First-principles data

1. stannite-type Cu2HgSiTe4: HSE06 theoretical electronic band gap 0.84 eV
2. Ga4NP2As (R3m, rhombohedral): PBEsol lowest Γ-point phonon frequency excluding acoustic modes (imaginary reported as negative) 55.04 1/cm
3. BiSeO (I4/mmm): PBEsol second-order elastic constant C33 115.4 GPa, second-order elastic constant C44 4.78 GPa, Hill-averaged Poisson ratio 0.385
4. Hf2C (P42/mnm): PBEsol phonon resistivity ρph perpendicular to c at room temperature 30.09 uOhm cm, c-axis ρe-ph at room temperature 20.10 uOhm cm, electron-phonon coupling constant λ 0.356, 300 K electron mean free path 5.374 nm
5. Nb5VCN5 (P3m1, trigonal): PBEsol bulk resistivity at room temperature 24.3 uOhm cm
6. HfTiMo2N4 (P2/m): r2SCAN E_f -1.06 eV per atom
7. RhPt4Al5 (P4/mmm), on the lattice of RhNi4Al5: HSE06 theoretical electronic band gap 0.00 eV
8. Mg3V2O8 (Cmce, orthorhombic), +0.5% biaxial strain in the (001) plane: r2SCAN a-axis lattice constant 6.061 Å, lattice parameter b 11.49 Å, lattice parameter c 8.262 Å, density 3.494 g/cc, mean distance to the closest neighbouring atom 1.789 Å, shortest V nearest-neighbour distance 1.695 Å [lab value: Mg3V2O8 (Cmce): a = 6.061, b = 11.44, c = 8.312 Å (powder XRD, on the paper's own axes); unstrained Mg3V2O8 (orthorhombic, Cmce): density = 3.473 g/cm³ (calculated from unit cell, X-ray)]
9. Al2BN2P (Imm2, orthorhombic): LDA theoretical smallest direct gap 1.377 eV
10. Mn3Co4Pb (I4/mmm, tetragonal): r2SCAN+rVV10 E_f 0.01 eV per atom
11. Ba2SbBr (P4/mmm, tetragonal): MACE-MPA-0 (machine-learned potential) volume 42.6 Å³/atom
12. YInSc2Ga2N6 (Cm, monoclinic), on the lattice of YInSc2Al2N6: vdW-DF theoretical electronic band gap 1.44 eV
13. Au2Cu (I4/mmm, tetragonal): MACE-MPA-0 (machine-learned potential) volume 16.1 Å³/atom
14. Sn2PtSe6 (P-31m, trigonal), -0.75% biaxial strain in the (0001) plane: LDA theoretical smallest direct gap 0.651 eV
15. ordered Al0.25Ga0.75P0.5As0.5 (P3m1, trigonal), at 4 GPa: r2SCANh theoretical smallest direct gap 1.943 eV
16. SrAg2Al3 (P6/mmm, hexagonal): SG4 (remark: without LO-TO splitting) top zone-centre optical mode 355 1/cm
17. InHCl (I4/mmm), at 2 GPa: GW (G0W0 from r2SCAN) theoretical smallest direct gap 4.253 eV
18. YZr4O9 (P1), at 5 GPa: PBEsol volume 11.7 Å³/atom
19. MgB2GeN4 (I-42m, tetragonal), -2.4% uniaxial strain along [100]: PBEsol theoretical smallest direct gap 3.095 eV
20. Ta3VPd4 (I4mm, tetragonal): PET-OMat-S (machine-learned potential) incompressibility 189 GPa
21. SrCa2Se3 (P-3m1): mBJ theoretical smallest direct gap 3.662 eV
22. Ag2CuAsS4 (I-4): PBEsol (remark: doubtful: the gap is so narrow that the bands may be inverted) direction-averaged hole mass mh (harmonic mean) 0.166 m0
23. BaBiAsO6 (P312, trigonal): LDA E_f -1.84 eV per atom
24. MnTiNbAu (P4mm, tetragonal): PBEsol net magnetic moment μ 0.56 μ_B/atom
25. WPdPt (Cmcm), +1.2% biaxial strain in the (100) plane: HSEsol density of states N(E) averaged over approximately EF ± 0.2 eV 0.472 states/eV per atom, energy relative to the unstrained structure 8.187 meV atom⁻¹, direction-averaged in-plane stress σip (positive for tension) 7.404 GPa
26. ScNi4Au (F-43m, cubic), +3.6% uniaxial strain along [111]: rVV10 density of states N(E) averaged over approximately EF ± 0.2 eV 1.146 states/eV per atom, energy relative to the unstrained structure 10.44 meV atom⁻¹, uniaxial stress (tension positive) 6.910 GPa
27. ordered Hf0.25Zr0.75C (Pm-3m, cubic): PBEsol longitudinal sound velocity vl (polycrystalline) 7.601 km/s, isotropic aggregate VS 4.621 km/s, Debye temperature from elastic constants 653.1 K
28. Li3CoO4 (Cmmm, orthorhombic), on the lattice of Li3IrO4: SevenNet-l3i5 (machine-learned potential) (remark: without LO-TO splitting) top zone-centre optical mode 628 1/cm
29. TaAuAl (P-62m, hexagonal): HSE06 (remark: doubtful: it includes the strain energy of another functional's geometry) E_f -0.11 eV per atom
30. famatinite Cu3SbS4, +2% uniaxial strain along [100]: HSE06 volume 19.8 Å³/atom [lab value: unstrained Cu3SbS4 (I-42m): volume = 19.55 Å³/atom (diffraction)]
31. BaSrI2Cl2 (R3m): PBEsol direction-averaged hole mass mh (harmonic mean) 1.005 m0, largest normal-mode wavenumber at the simulation cell's Brillouin-zone center 147.9 1/cm
32. BaCaGeBi (Pmmm, orthorhombic): PBEsol (remark: without LO-TO splitting) top zone-centre optical mode 160 1/cm